DFT results

According to SevenNet-0 (machine-learned potential), rutile hafnia (P42/mnm) has a GH of 93.70 GPa, a polycrystalline Young's modulus (Hill) of 242.2 GPa, a second-order elastic constant C11 of 245.7 GPa, a second-order elastic constant C12 of 164.2 GPa, a second-order elastic constant C13 of 137.5 GPa and a second-order elastic constant C33 of 408.3 GPa. When HfO2 (P21/c) is measured, the shear modulus is 109.2 GPa (powder, sonic resonance at room temperature). When HfO2 (monoclinic, P21/c) is measured, the Young's modulus is 240 GPa (298 K).
According to PET-OMAD-S (machine-learned potential), Ta2Nb2TiC5 (Cm) has a GH of 152.8 GPa, a polycrystalline Young's modulus (Hill) of 387.6 GPa, a ν_VRH of 0.268, a polycrystalline longitudinal elastic wave velocity vl of 6.913 km/s, a polycrystalline transverse sound velocity of 3.890 km/s and a Debye temperature derived from elastic moduli of 583.3 K.
At the PET-OMAD-S (machine-learned potential) level, K4ZnPAs (R3m) shows a GH of 7.25 GPa, a polycrystalline Young's modulus (Hill) of 19.00 GPa, a second-order elastic constant C11 of 29.44 GPa, a second-order elastic constant C12 of 10.50 GPa, a second-order elastic constant C13 of 7.58 GPa and a second-order elastic constant C33 of 40.76 GPa.
According to PET-OMAD-S (machine-learned potential), ScInAlN3 (P-3m1) has a GH of 136.7 GPa, a polycrystalline Young's modulus (Hill) of 334.3 GPa, a second-order elastic constant C11 of 405.0 GPa, a second-order elastic constant C12 of 120.5 GPa, a second-order elastic constant C13 of 80.01 GPa and a second-order elastic constant C33 of 439.6 GPa.
At the MACE-MPA-0 (machine-learned potential) level, AgZn (P4/mmm) (started as P4/mmm) (remark: doubtful) shows a GH of 19.88 GPa, a polycrystalline Young's modulus (Hill) of 55.44 GPa, a second-order elastic constant C11 of 92.98 GPa, a second-order elastic constant C12 of 84.49 GPa, a second-order elastic constant C44 of 47.83 GPa and a ν_VRH of 0.394.
At the Stillinger-Weber (force field) level, wurtzite CdTe (P63mc) shows a GH of 19.95 GPa, a polycrystalline Young's modulus (Hill) of 51.79 GPa, a second-order elastic constant C11 of 70.63 GPa, a second-order elastic constant C12 of 30.39 GPa, a second-order elastic constant C13 of 26.98 GPa and a second-order elastic constant C33 of 74.15 GPa. In experiments on CdTe (F-43m), the shear modulus is 14 GPa (polycrystal, 298 K) and the Young's modulus is 38.1 GPa (literature aggregate value).
According to PBEsol, Sr6N2PSb (P4/mmm) has a GH of 41.12 GPa, a polycrystalline Young's modulus (Hill) of 97.55 GPa, a second-order elastic constant C11 of 118.2 GPa, a second-order elastic constant C12 of 19.40 GPa and a second-order elastic constant C13 of 17.90 GPa.
According to PET-OMAD-S (machine-learned potential), ordered W0.5Mo0.5S3 (P4/mmm) has a GH of 33.55 GPa, a polycrystalline Young's modulus (Hill) of 90.09 GPa, a second-order elastic constant C11 of 139.4 GPa, a second-order elastic constant C12 of 109.1 GPa, a second-order elastic constant C13 of 36.92 GPa and a second-order elastic constant C33 of 213.2 GPa.
According to MACE-MPA-0 (machine-learned potential), Cu4In7Sn (P-43m) has a GH of 19.61 GPa, a polycrystalline Young's modulus (Hill) of 52.62 GPa, a second-order elastic constant C11 of 84.38 GPa, a second-order elastic constant C12 of 40.73 GPa and a second-order elastic constant C44 of 18.26 GPa.
According to PET-MAD-S 1.6 (machine-learned potential), Bi3InN4 (Pm-3m) has a GH of 77.73 GPa, a polycrystalline Young's modulus (Hill) of 198.3 GPa, a second-order elastic constant C11 of 269.5 GPa, a second-order elastic constant C12 of 86.19 GPa and a second-order elastic constant C44 of 69.64 GPa.
At the r²SCAN level, wurtzite gallium antimonide shows a GH of 33.30 GPa, a polycrystalline Young's modulus (Hill) of 82.85 GPa, a second-order elastic constant C11 of 101.5 GPa, a second-order elastic constant C12 of 36.97 GPa and a second-order elastic constant C13 of 21.30 GPa. In the lab, GaSb (F-43m) shows a Young's modulus of 85 GPa (polycrystal, 298 K). In the lab, GaSb (zincblende, F-43m) shows a shear modulus of 35.4 GPa (isotropic polycrystal average).
According to SevenNet-l3i5 (machine-learned potential), Ba2ZrSnO6 (P4/mmm) has a GH of 88.75 GPa, a polycrystalline Young's modulus (Hill) of 221.7 GPa, a second-order elastic constant C11 of 267.1 GPa, a second-order elastic constant C12 of 98.63 GPa, a second-order elastic constant C13 of 81.33 GPa and a second-order elastic constant C33 of 268.1 GPa.
At the PBEsol level, GaInAl2N4 (P4/mmm) shows a GH of 148.2 GPa, a polycrystalline Young's modulus (Hill) of 363.2 GPa, a second-order elastic constant C11 of 460.8 GPa, a second-order elastic constant C12 of 52.05 GPa and a second-order elastic constant C13 of 153.4 GPa.
According to PET-OMat-S (machine-learned potential), cubic double perovskite Sr2GaSbO6 has a GH of 86.23 GPa, a polycrystalline Young's modulus (Hill) of 216.2 GPa, a second-order elastic constant C11 of 241.2 GPa, a second-order elastic constant C12 of 99.02 GPa, a second-order elastic constant C44 of 98.10 GPa and a ν_VRH of 0.254.
At the MACE-MPA-0 (machine-learned potential) level, ordered CuIn0.5Ga0.5O2 (P-3m1) shows a GH of 43.82 GPa, a polycrystalline Young's modulus (Hill) of 118.1 GPa, a second-order elastic constant C11 of 176.9 GPa, a second-order elastic constant C12 of 83.62 GPa, a second-order elastic constant C13 of 87.25 GPa and a second-order elastic constant C33 of 336.9 GPa.
At the PET-OMat-S (machine-learned potential) level, CuNiSn (I4/mmm) shows a GH of 48.03 GPa, a polycrystalline Young's modulus (Hill) of 127.0 GPa, a second-order elastic constant C11 of 158.1 GPa, a second-order elastic constant C12 of 100.6 GPa, a second-order elastic constant C13 of 96.03 GPa and a second-order elastic constant C33 of 173.0 GPa.
According to PBE, ordered MgS0.5Se0.5 (P-4m2) has a GH of 17.82 GPa, a polycrystalline Young's modulus (Hill) of 47.81 GPa, a second-order elastic constant C11 of 80.36 GPa, a second-order elastic constant C12 of 27.31 GPa and a second-order elastic constant C13 of 43.64 GPa.
According to PBE, Zr2Co2PSb (R3m) has a GH of 75.64 GPa, a polycrystalline Young's modulus (Hill) of 193.8 GPa, a second-order elastic constant C11 of 245.3 GPa, a second-order elastic constant C12 of 97.36 GPa and a second-order elastic constant C13 of 98.56 GPa.
At the SevenNet-l3i5 (machine-learned potential) level, Zr2CoCu (Pm) shows a GH of 15.87 GPa, a polycrystalline Young's modulus (Hill) of 45.52 GPa, a ν_VRH of 0.434, a polycrystalline longitudinal elastic wave velocity vl of 4.277 km/s, a polycrystalline transverse sound velocity of 1.463 km/s and a Debye temperature derived from elastic moduli of 192.4 K.
At the SevenNet-l3i5 (machine-learned potential) level, Nb3Co3GeSi2 (P-6) shows a GH of 72.05 GPa, a polycrystalline Young's modulus (Hill) of 193.8 GPa, a second-order elastic constant C11 of 276.0 GPa, a second-order elastic constant C12 of 147.2 GPa, a second-order elastic constant C13 of 187.6 GPa and a second-order elastic constant C33 of 290.4 GPa.
At the PET-OMAD-S (machine-learned potential) level, K6Cl5I (Cmmm) shows a GH of 8.67 GPa and a polycrystalline Young's modulus (Hill) of 22.29 GPa.
At the SevenNet-0 (machine-learned potential) level, Ta3Hf2C5 (C2/m) shows a GH of 134.7 GPa, a polycrystalline Young's modulus (Hill) of 351.8 GPa, a ν_VRH of 0.306, a polycrystalline longitudinal elastic wave velocity vl of 5.943 km/s, a polycrystalline transverse sound velocity of 3.140 km/s and a Debye temperature derived from elastic moduli of 460.8 K.
According to MACE-MPA-0 (machine-learned potential), ZrRuN2 (P4/mmm) (cell parameters taken from ZrCrN2) has a GH of 78.51 GPa, a polycrystalline Young's modulus (Hill) of 219.3 GPa, a second-order elastic constant C11 of 446.5 GPa, a second-order elastic constant C12 of 323.1 GPa, a second-order elastic constant C13 of 265.5 GPa and a second-order elastic constant C33 of 600.6 GPa.
At the PET-OMat-S (machine-learned potential) level, cesium lead triiodide (CsPbI3) (Pm-3m) shows a GH of 6.51 GPa, a polycrystalline Young's modulus (Hill) of 17.09 GPa, a second-order elastic constant C11 of 35.13 GPa, a second-order elastic constant C12 of 5.11 GPa, a second-order elastic constant C44 of 3.43 GPa and a ν_VRH of 0.312.
At the PET-OMAD-S (machine-learned potential) level, Pb5Sn2S5Se2 (R3m) shows a GH of 24.47 GPa, a polycrystalline Young's modulus (Hill) of 63.60 GPa, a second-order elastic constant C11 of 85.39 GPa, a second-order elastic constant C12 of 29.05 GPa, a second-order elastic constant C13 of 44.79 GPa and a second-order elastic constant C33 of 67.91 GPa.
At the EAM (force field) level, Co2NiAg (I4/mmm) shows a GH of 41.59 GPa, a polycrystalline Young's modulus (Hill) of 114.0 GPa, a second-order elastic constant C11 of 171.2 GPa, a second-order elastic constant C12 of 138.8 GPa, a second-order elastic constant C13 of 130.2 GPa and a second-order elastic constant C33 of 182.1 GPa.
At the r²SCAN level, silver indium telluride (AgInTe2) (P-4m2) shows a GH of 14.19 GPa, a polycrystalline Young's modulus (Hill) of 38.17 GPa, an energy per atom referenced to the I-42d structure of 9.66 meV per atom, a ν_VRH of 0.344 and a polycrystalline transverse sound velocity of 1.560 km/s. As measured, AgInTe2 (diamond-like, I-42d) has a transverse speed of sound of 1.516 km/s (ceramic, ultrasonic resonance interference).
According to PBEsol, B1 lead(II) selenide has a GH of 30.44 GPa, a polycrystalline Young's modulus (Hill) of 76.87 GPa, a second-order elastic constant C11 of 139.0 GPa, a second-order elastic constant C12 of 11.41 GPa and a second-order elastic constant C44 of 17.61 GPa. When PbSe (Fm-3m) is measured, the shear modulus is 25.4 GPa, the Young's modulus is 64.8 GPa, the C11 is 123.7 GPa (rock salt, 298 K), the C12 is 19.3 GPa (rock salt, 298 K) and the C44 is 15.91 GPa (298 K).
According to PET-OMAD-S (machine-learned potential), In3N2As (I-4m2) has a GH of 29.28 GPa, a polycrystalline Young's modulus (Hill) of 79.69 GPa, a second-order elastic constant C11 of 131.0 GPa, a second-order elastic constant C12 of 71.34 GPa, a second-order elastic constant C13 of 83.90 GPa and a second-order elastic constant C33 of 117.9 GPa.
At the MACE-MPA-0+D3(BJ) (machine-learned potential) level, ordered GaTe0.25Se0.375S0.375 (P3m1) shows a GH of 19.48 GPa, a polycrystalline Young's modulus (Hill) of 49.04 GPa, a second-order elastic constant C11 of 73.33 GPa, a second-order elastic constant C12 of 21.66 GPa, a second-order elastic constant C13 of 16.06 GPa and a second-order elastic constant C33 of 54.69 GPa.
According to MACE-MPA-0 (machine-learned potential), LuPb2TaO6 (R3) has a GH of 36.01 GPa, a polycrystalline Young's modulus (Hill) of 97.45 GPa, a second-order elastic constant C11 of 186.6 GPa, a second-order elastic constant C12 of 115.5 GPa, a second-order elastic constant C13 of 79.33 GPa and a second-order elastic constant C33 of 120.5 GPa.
At the PET-OMat-S (machine-learned potential) level, Zr6AlSiC4 (P-6m2) shows a GH of 101.8 GPa, a polycrystalline Young's modulus (Hill) of 248.9 GPa, a second-order elastic constant C11 of 290.2 GPa, a second-order elastic constant C12 of 84.52 GPa, a second-order elastic constant C13 of 80.98 GPa and a second-order elastic constant C33 of 274.2 GPa.